DFT results

Compound; Symmetry; Case; experiment; Method; Remark; Result
Zn3CoBr8; -; nanosheet; -; r2SCAN; -; E_vac − E_CBM 5.27 eV
tetragonal Be3HgO4; I-42m, No. 121; -; -; PBE+D3(BJ); -; heat of formation -1.89 eV atom⁻¹
Pb2GeSi5; Cm; on the lattice of Sn2GeSi5; -; r2SCAN; doubtful; electronic DOS in a window of about ±0.2 eV centered on the Fermi energy 0.068 states/eV per atom
orthorhombic Pt5CoAl6; Cmmm, No. 65; -; -; r2SCAN; doubtful: it relaxed to a cell whose proportions differ from the given one's by over 8%; calculated VBM–CBM gap 0.00 eV
orthorhombic Pb2HfTiO6; Imm2, No. 44; -; -; PBEsol; doubtful; shortest interatomic distance involving Pb 2.405 Å
Ti2Te3S; -; sheet, +1.5% biaxial strain in its plane; -; WC; -; WF 5.15 eV
trigonal GeSi2; P3m1, No. 156; on the lattice of SnSi2; -; CHGNet 0.3.0 (machine-learned potential); -; "single-crystal elastic constant C44 13.70 GPa; Poisson's ratio (Hill) 0.375; longitudinal sound velocity vl (polycrystalline) 5.582 km/s; isotropic aggregate VS 2.500 km/s; θD from elastic constants 286.3 K"
W2Se3S; -; nanosheet; -; r2SCAN; doubtful; ionization potential 5.30 eV
tetragonal KBaTi2O6; P4/mmm, No. 123; +1.6% biaxial strain in the (001) plane; -; WC; -; electronic DOS in a window of about ±0.2 eV centered on the Fermi energy 0.484 states/eV per atom
monoclinic RbAlPBr; Cc, No. 9; -; -; HSE06; -; calculated direct band gap 2.903 eV
monoclinic Ag5CuSb2; Pm, No. 6; -; -; LDA; -; electronic DOS in a window of about ±0.2 eV centered on the Fermi energy 0.249 states/eV per atom
cubic Si5C3; P-43m, No. 215; -3% biaxial strain in the (001) plane; -; PET-OMat-S (machine-learned potential); -; min. optical phonon freq. at Γ (imag. as negative) 249.3 cm^-1
orthorhombic YAlO3; Imma, No. 74; +1.5% uniaxial strain along [001]; -; PBE; -; "directionally averaged hole effective mass (harmonic mean) 0.982 m_0; E_strained − E_unstrained 2.587 meV atom⁻¹; uniaxial tensile stress (negative in compression) 5.345 GPa"
hexagonal Al2SeS; P-6m2, No. 187; on the lattice of Ga2SeS; -; PBE+D3(BJ); -; "average nearest-neighbor distance 2.392 Å; Al-site bond length averaged over the 4 nearest neighbours 2.432 Å"
trigonal InGaSb2; P3m1, No. 156; -; -; LDA; -; "Hill shear modulus 26.55 GPa; Young's modulus (Voigt–Reuss–Hill average) 67.66 GPa; single-crystal elastic constant C11 86.89 GPa; single-crystal elastic constant C12 34.00 GPa; single-crystal elastic constant C13 25.21 GPa; single-crystal elastic constant C33 107.0 GPa"
tetragonal BaTaO3; P4/mmm, No. 123; at 4 GPa; -; PBE; -; "D_calc 8.843 g cm⁻³; average nearest-neighbor distance 2.218 Å; Ta-site bond length averaged over the 6 nearest neighbours 2.049 Å"
monoclinic IrPt3Si4; Pm, No. 6; -1.2% biaxial strain in the (010) plane; -; LDA; -; electronic DOS in a window of about ±0.2 eV centered on the Fermi energy 0.232 states/eV per atom
trigonal InAlP2; P3m1, No. 156; +3% uniaxial strain along [1-100], other dimensions held; -; GFN1-xTB (tight binding); -; "E_strained − E_unstrained 7.042 meV atom⁻¹; uniaxial tensile stress (negative in compression) 3.082 GPa"
cubic Ba2MnMoO6; Fm-3m, No. 225; -; -; PW91; -; magnetic moment 0.35 μB per atom
tetragonal Sr2HfTiO6; P4/mmm, No. 123; +2% uniaxial strain along [100], other dimensions held; -; PBEsol; -; "average nearest-neighbor distance 2.148 Å; minimum first-shell distance around Ti 1.962 Å; longest Ti bond length in the first coordination shell 2.009 Å"
CsCl-type LaCd; -; -; -; vdW-DF; -; "electronic DOS in a window of about ±0.2 eV centered on the Fermi energy 1.336 states/eV per atom; average electron speed at the Fermi level 3.158 10⁵ m/s; Hill shear modulus 20.42 GPa"
B-Nb2O5; C2/c; -1.5% uniaxial strain along [100]; "Nb2O5 (C2/c): a = 12.73 Å (crystal structure determination, on the paper's own axes); unstrained Nb2O5 (B, C2/c): density = 5.29 g/cm³ (X-ray)"; PBEsol; -; "cell length a 12.60 Å; cell length b 4.912 Å; length of lattice vector c 5.571 Å; D_calc 5.285 g cm⁻³; average nearest-neighbor distance 1.859 Å; minimum first-shell distance around O 1.803 Å"
tetragonal InLiO; P4/mmm, No. 123; +4.5% biaxial strain in the (110) plane, other dimensions held; -; WC; -; electronic DOS in a window of about ±0.2 eV centered on the Fermi energy 0.178 states/eV per atom
PbSnCdS3; I4mm; -; -; PBEsol; -; electronic DOS in a window of about ±0.2 eV centered on the Fermi energy 0.047 states/eV per atom
tetragonal MgCoNi2C; P4/mmm, No. 123; +3% shear strain between [100] and [001]; -; SevenNet-0 (machine-learned potential); -; "E_strained − E_unstrained 0.684 meV atom⁻¹; τ_shear 0.668 GPa"
β-GaAlO3; -; +1.6% uniaxial strain along [100]; -; CHGNet 0.3.0+D3(BJ) (machine-learned potential); -; volume 10.3 Å^3/atom
hexagonal Mn2SSe; P-6m2, No. 187; at 20 GPa; -; PBE; -; "average electron speed at the Fermi level 2.674 10⁵ m/s; largest single-site spin moment (m_max) 2.077 μB"
Ti2NbCo4Al5; Pm; -2.25% biaxial strain in the (100) plane, other dimensions held; -; PBEsol; -; "electronic DOS in a window of about ±0.4 eV centered on the Fermi energy 0.750 states/eV per atom; E_strained − E_unstrained 16.58 meV atom⁻¹; average in-plane normal stress (+ tensile, − compressive) -9.390 GPa"
Pt3Al7; Im-3m; -; -; PBE; doubtful: it includes the strain energy of another functional's geometry; heat of formation -0.75 eV atom⁻¹
cubic Ba2TiMoO6; Fm-3m, No. 225; -; -; PBE; -; electronic DOS in a window of about ±0.2 eV centered on the Fermi energy 0.356 states/eV per atom
cubic CeB6; Pm-3m, No. 221; -; volume = 10.14 Å³/atom (298 K, diffraction); MACE-MPA-0 (machine-learned potential); -; volume 10.0 Å^3/atom
wurtzite GaAs; P63mc; -; GaAs (zincblende, F-43m): band gap = 1.43 eV; HSE06; -; calculated direct band gap 0.938 eV